Simulation summary

a Ti2Zn5Si(100) slab (space group Pbam) (13.7 Å slab) was studied in DFT-HSE06 (remark: doubtful: it includes the strain energy of another functional's geometry), where its surface energy σ equals 1.93 J m-2.

Mg substituting for Ga (next to 1 In and 3 Se) in InGaSe2 (space group P-6m2) (1 in 12) was studied in SevenNet-l3i5+D3(BJ) (machine-learned potential), where its substitution energy E_sub equals -0.32 eV.

Within DFT-r2SCAN, ordered Zn1.5Cd1.5BPO7 (space group P1) is found to have a formation energy per atom of -2.08 eV/atom.

Within PET-OMat-S (machine-learned potential), a SrCu2SiS4(100) slab (space group I-42m) (15.3 Å slab) is found to have a surface energy σ of 0.34 J m-2.

Within WC, Na2CdGeSe4 (space group I-4) is found to have a calculated max. energy gap near EF of 1.470 eV and a calculated HOMO-LUMO gap of 1.470 eV.

Within DFT-PBEsol, Ca4PbTe5 (space group I4/mmm) is found to have a Debye temperature from elastic constants of 226.9 K.

Within DFT-HSE06, the point defect Va_Ba× in BaY2O4 (space group Fd-3m) (28-site supercell) is found to have a calculated max. energy gap near EF of 3.206 eV, a calculated HOMO-LUMO gap of 1.407 eV, a cell spin magnetic moment of 2 μ_B and a highest spin moment of any atom of 0.497 μ_B.

Within DFT-r2SCAN, AgHgSBr (space group Pmma) is found to have an a of 9.634 Å, a b lattice parameter of 4.669 Å and a unit-cell edge length c of 9.669 Å. As measured, it has a = 9.648, b = 4.661, c = 9.426 Å (on the paper's own axes).

Within DFT-HSE06, a neutral C interstitial in Nb2VSi2 (space group P4/mbm) (30-atom cell, from the pure elements) (remark: doubtful: it includes the strain energy of another functional's geometry) is found to have a defect formation energy of 0.24 eV.

Within DFT-PBEsol, the point defect Va_Hf× (site 2 of 4) in VHf4TaC6 (space group P1) (36-atom cell, chemical potentials of the pure elements) is found to have a defect formation energy of 7.60 eV.

Within DFT-r2SCAN, In2Ga2BAs5 (space group I-4m2) is found to have an a of 3.970 Å, a unit-cell edge length c of 29.08 Å, a theoretical density of 5.466 g/cm3, a nearest-neighbor distance averaged over all atoms of 2.416 Å and a shortest interatomic distance d_min of 2.264 Å.

V3B2 (space group Cmcm) was studied in MACE-MPA-0 (machine-learned potential) (remark: doubtful: it relaxed to a cell whose proportions differ from the given one's by over 8%), where its polycrystalline shear modulus in the Voigt-Reuss-Hill approximation equals 95.68 GPa, its polycrystalline Young's modulus (Hill) equals 248.0 GPa, its highest Γ-point phonon frequency of the simulation cell equals 560.9 1/cm, its VRH Poisson's ratio equals 0.296, its vL (polycrystal) equals 7.675 km s⁻¹ and its polycrystalline shear wave velocity equals 4.132 km s⁻¹.

Within DFT-r2SCAN, ordered TiTa0.5Nb0.5Co2Al2 (space group Cm) is found to have a near-Fermi-level density of states (DOS, window half-width ≈ 0.4 eV) of 0.617 states/eV per atom and a mixing enthalpy with respect to Amm2 TiTaCo2Al2 and Amm2 TiNbCo2Al2 of -0.224 meV atom⁻¹.

Within DFT-r2SCAN, La3Au2Ag3 (space group P31m) is found to have a near-Fermi-level density of states (DOS, window half-width ≈ 0.4 eV) of 0.729 states/eV per atom.

a Nb6Cr7(10-11) slab (space group R-3m) (8.3 Å slab) was studied in DFT-PBEsol, where its surface energy σ equals 3.14 J m-2.

a Zn2Cr3O8(100) slab (space group C2/m) (14.2 Å slab) was studied in rMS-RPBEl, where its near-Fermi-level density of states (DOS, window half-width ≈ 0.2 eV) equals 0.172 states/eV per atom, its spin polarisation near the Fermi level equals 100 % and its highest spin moment of any atom equals 2.203 μ_B.

Li2TlCl3 (space group P-4m2) was studied in HISS, where its calculated band gap equals 5.20 eV.

The point defect Se_O in a sheet of LaOAt (site fraction 1/8) was studied in LAK, where its EA equals 2.72 eV.

A neutral S vacancy (site 1 of 4) in TaSn3S8 (space group P-3m1) (36-atom cell, from the pure elements) was studied in HSE06+D3(BJ) (remark: doubtful: it includes the strain energy of another functional's geometry), where its defect formation energy equals 2.92 eV.

The point defect Mg_i× in SrMgAl3 (space group I-4m2) (45-atom cell, chemical potentials of the pure elements) was studied in MACE-MPA-0 (machine-learned potential), where its defect formation energy equals 1.80 eV.

Sc8C2N3 (space group C2/m) was studied in DFT-PBEsol, where its lowest ω_opt(Γ) (< 0 if imaginary) equals 192.0 1/cm.

an YFe4As2(100) slab (space group P42/mnm) (3.6 Å slab) was studied in PBEsol+SOC, where its surface energy σ equals 1.88 J m-2.

a BaAu3Si(100) slab (space group I4mm) (9.3 Å slab) was studied in DFT-r2SCAN, where its nearest-neighbor distance averaged over all atoms equals 2.628 Å, its distance between the top and bottom atomic planes of the slab equals 7.518 Å and its shortest interatomic distance d_min equals 2.414 Å.

The point defect Va_W× in Ta2W2Ru (space group I4/mmm) (25-atom cell, chemical potentials of the pure elements) was studied in MS2 (remark: doubtful: it includes the strain energy of another functional's geometry), where its defect formation energy equals 3.57 eV.